| Crystal | Symmetry | System | Theory | Remark | Result | expt. |
|---|---|---|---|---|---|---|
| B₂Re | P6₃/mmc, hexagonal | - | SCAN | - | density of states within about 0.4 eV of the Fermi level 0.351 states/eV per atom | - |
| Ba2TiRuO6 | P4/mmm | - | r2SCAN meta-GGA | - | lattice constant a 3.979 Å; lattice constant c 8.038 Å; density 6.781 g/cm³; mean distance to the nearest neighbour 2.150 Å | - |
| LiMgFeO3 | Imm2 | - | GGA-PBEsol | doubtful: it relaxed to a cell whose proportions differ from the given one's by over 8% | electron effective mass 2.69 m_e | - |
| Ag₄Sb | C2/m, monoclinic | - | GGA-PBEsol | - | bulk modulus 102 GPa | - |
| AlAs₇B₆ | R3, rhombohedral | - | GGA-PBEsol | - | elastic constant C33 288.2 GPa; elastic constant C44 92.55 GPa; Poisson's ratio (Hill average) 0.180; Vickers hardness (empirical estimate) 15.33 GPa; longitudinal speed of sound in a polycrystal 7.259 km/s; transverse speed of sound in a polycrystal 4.533 km/s | - |
| CdHgTe₆Zn₄ | P3m1, trigonal | - | B1WC | - | calculated smallest direct gap 1.199 eV | - |
| Tl5AuO2Se | P4/mmm | on the lattice of Cs5AuO2Se | HSE06 hybrid DFT | - | calculated band gap 0.78 eV | - |
| GeO₂Pb₆Si | P4/mmm, tetragonal | in the Ca₆SiGeO₂ lattice | HSE06 hybrid DFT | - | bulk modulus 116 GPa | - |
| Sc2MnCuSn4 | Amm2 | - | SevenNet-l3i5 (machine-learned potential) | - | formation energy -0.26 eV/atom | - |
| GeS₂Se₂Sn | - | isolated sheet | r2SCAN meta-GGA | - | lowest optical phonon at the zone centre (negative if imaginary) 81.43 cm⁻¹ | - |
| K₂NbO₆Ru | Fm3̄m, cubic | - | GGA-PBEsol | - | bulk modulus 192 GPa | - |
| In2MoWN6 | R3 | - | r2SCAN meta-GGA | - | volume 12.2 Å³/atom | - |
| Cu₂HPS₄ | P1, triclinic | - | TASK | doubtful | electron effective mass 0.58 m_e | - |
| CGe₄Si | P3m1, trigonal | at a pressure of 10 GPa | HSE06 hybrid DFT | - | density of states within about 0.2 eV of the Fermi level 0.107 states/eV per atom | - |
| NbS | P6̄m2, hexagonal | -0.75% axial strain in the [11̄00] direction | r2SCAN meta-GGA | - | volume 15.6 Å³/atom | unstrained NbS (P-6m2): volume = 15.55 Å³/atom (diffraction) |
| Ni6Cu2Zn | Fmmm | - | HSE12s | doubtful: it relaxed to a cell whose proportions differ from the given one's by over 8% | density of states within about 0.2 eV of the Fermi level 0.258 states/eV per atom; spin polarisation near the Fermi level -15.22 %; largest spin moment on one atom 1.023 μB | - |
| AsBaCuOSr | P1̄, triclinic | - | HSE06 hybrid DFT | doubtful: a label or description may not fit the structure that was computed | energy relative to the Pm order with 57% unlike pairs 3.946 meV/atom | - |
| CS₂ | Pbcn, orthorhombic | - | r2SCAN+rVV10 | doubtful | electron effective mass 1.63 m_e | - |
| S₆SeSn₄Te | P3m1, trigonal | - | HSE06 hybrid DFT | - | calculated band gap 0.00 eV | - |
| Ga₃Ru₈SiV₄ | Pmmm, orthorhombic | -3% strain along [010], no Poisson relaxation | r2SCAN meta-GGA | - | mean distance to the nearest neighbour 2.548 Å; shortest distance from Si to its first shell of neighbours 2.539 Å; longest distance from Si to its first shell of neighbours 2.539 Å | - |
| C₇H₇ClN₂O | P1̄, triclinic | - | r2SCAN+D3(BJ) | - | shear modulus (Hill average) 5.52 GPa; Young's modulus (Hill average) 14.74 GPa; Poisson's ratio (Hill average) 0.335 | - |
| Na2SeS | P63mc | +1.6% biaxial strain in the (10-10) plane, other dimensions held | HSE06 hybrid DFT | - | calculated smallest direct gap 1.831 eV; hole mass (harmonic mean over directions) 0.923 m_e; energy relative to the unstrained cell 1.488 meV/atom; mean in-plane stress, positive in tension 0.860 GPa | - |
| AlC₄Cs₂O₁₂Sc | P1̄, triclinic | - | GGA-PBEsol | - | calculated band gap 4.00 eV | - |
| Co₄PdSi₅ | P4/m, tetragonal | - | SevenNet-l3i5 (machine-learned potential) | without LO-TO splitting | highest zone-center phonon 418 cm-1 | - |